Within r²SCAN, trigonal Tl2Se (P-3m1) (in the In2Se lattice) (remark: without LO-TO splitting) is found to have an ω_max(Γ) of 121 cm⁻¹.
Within PBEsol, tetragonal MgAg2SnSe4 (P-42m) (-3% uniaxial deformation along [001]) (remark: without LO-TO splitting) is found to have an ω_max(Γ) of 274 cm⁻¹.
Within PBEsol, NaCl-type SnAs (at 2 GPa) (remark: without LO-TO splitting) is found to have an ω_max(Γ) of 107 cm⁻¹.
Within Stillinger-Weber (force field), orthorhombic Cd2Hg3S3Se2 (Imm2) (under biaxial strain of +1.2% in the (001) plane) (remark: without LO-TO splitting) is found to have an ω_max(Γ) of 353 cm⁻¹.
cubic WO2 (Fm-3m) ((001) biaxial strain, ε_∥ = +1%, ε_⊥ = 0) was studied in PBEsol (remark: without LO-TO splitting), where its ω_max(Γ) equals 544 cm⁻¹.
rhombohedral Hf2VMo2 (R-3m) was studied in r²SCAN (remark: without LO-TO splitting), where its ω_max(Γ) equals 218 cm⁻¹.
tetragonal Au3Zn (P4/mmm) was studied in LDA (remark: without LO-TO splitting), where its ω_max(Γ) equals 185 cm⁻¹.
Within PBEsol, tetragonal Ti2Co (I4/mcm) (remark: without LO-TO splitting) is found to have an ω_max(Γ) of 296 cm⁻¹.
Ti6PdPt (Pm-3) (+1.5% biaxial strain in the (110) plane) was studied in r²SCAN (remark: without LO-TO splitting), where its ω_max(Γ) equals 297 cm⁻¹.
tetragonal ordered PtS0.5Se0.5 (P-4m2) (-3% uniaxial deformation along [110]) was studied in PBEsol (remark: without LO-TO splitting), where its ω_max(Γ) equals 433 cm⁻¹.
Within PET-OMAD-S (machine-learned potential), monoclinic InGaBAlAs4 (Pm) (remark: without LO-TO splitting) is found to have an ω_max(Γ) of 546 cm⁻¹.
Within PET-OMat-S (machine-learned potential), orthorhombic Sr2Mg3O5 (Immm) (remark: without LO-TO splitting) is found to have an ω_max(Γ) of 578 cm⁻¹.
Within r²SCAN, L10 AuCu (P4/mmm) (-1% uniaxial strain along [110]) (remark: without LO-TO splitting) is found to have an ω_max(Γ) of 194 cm⁻¹.
Ruddlesden-Popper Ba2SnO4 (-1% uniaxial deformation along [110]) was studied in r²SCAN (remark: without LO-TO splitting), where its ω_max(Γ) equals 623 cm⁻¹.
Within PET-OMAD-S (machine-learned potential), orthorhombic ordered Hf0.25Zr0.75Ag2 (Immm) (in the HfZr3Pd8 lattice) (remark: without LO-TO splitting) is found to have an ω_max(Γ) of 231 cm⁻¹.
trigonal MoTaNbC3 (P-3m1) was studied in PBEsol (remark: without LO-TO splitting), where its ω_max(Γ) equals 685 cm⁻¹.
When PtSb2 (Pa-3) is measured, the highest zone-centre phonon is 202 cm⁻¹ (single crystal, 295 K, far-infrared reflectivity). cubic PtSb2 (Fm-3m) was studied in HSEsol (remark: without LO-TO splitting), where its ω_max(Γ) equals 135 cm⁻¹.
Rh3Zn2Sb (P-3m1) (+1% uniaxial strain along [11-20]) was studied in PBEsol (remark: without LO-TO splitting), where its ω_max(Γ) equals 207 cm⁻¹.
Experiment gives CO2 (alpha-CO2 (cubic), Pa-3) a highest zone-centre phonon of 2344 cm⁻¹ (film, 65 K, infrared transmission spectroscopy). tetragonal CO2 (P4_2/mnm) (at 2 GPa) was studied in LDA (remark: without LO-TO splitting), where its ω_max(Γ) equals 2392 cm⁻¹.
Ta2W3Mn (R-3m) was studied in HSE06 (remark: doubtful; without LO-TO splitting), where its ω_max(Γ) equals 366 cm⁻¹.
monoclinic K6Au2IBr3 (C2) was studied in HISS (remark: without LO-TO splitting), where its ω_max(Γ) equals 134 cm⁻¹.
Measurements on unstrained InTaO4 (P2/c) find a highest zone-centre phonon of 829 cm⁻¹ (powder, Raman scattering). Within r²SCAN, monoclinic InTaO4 (C2/m) (+1.5% [010] uniaxial strain, lateral dimensions fixed) (remark: without LO-TO splitting) is found to have an ω_max(Γ) of 903 cm⁻¹.
anti-B-sesquioxide-type Mg3N2 (C2/m) was studied in PBEsol (remark: without LO-TO splitting), where its ω_max(Γ) equals 663 cm⁻¹.
tetragonal ScZrS (P4/nmm) was studied in PBEsol (remark: without LO-TO splitting), where its ω_max(Γ) equals 371 cm⁻¹.
tetragonal LaAgTe (P4/nmm) was studied in r²SCAN (remark: without LO-TO splitting), where its ω_max(Γ) equals 139 cm⁻¹.
SbInTe2 (R-3m) was studied in r²SCAN (remark: without LO-TO splitting), where its ω_max(Γ) equals 124 cm⁻¹.
FeNiP (P-62m) was studied in SevenNet-0 (machine-learned potential) (remark: without LO-TO splitting), where its ω_max(Γ) equals 397 cm⁻¹.
orthorhombic KLi2F3 (Immm) (under biaxial strain of +1.6% in the (010) plane) was studied in HSE06 (remark: without LO-TO splitting), where its ω_max(Γ) equals 446 cm⁻¹.
Nb5Hf (C2/m) was studied in PET-OMAD-S (machine-learned potential) (remark: without LO-TO splitting), where its ω_max(Γ) equals 180 cm⁻¹.
Within PBEsol, B2Sc3N5 (R3m) (remark: without LO-TO splitting) is found to have an ω_max(Γ) of 1109 cm⁻¹.
Na2MgGeSe4 (I-4) (at 1 GPa) was studied in HSE06 (remark: without LO-TO splitting), where its ω_max(Γ) equals 316 cm⁻¹.
Within r²SCAN, tetragonal Mg3PbSe4 (I-42m) (remark: without LO-TO splitting) is found to have an ω_max(Γ) of 289 cm⁻¹.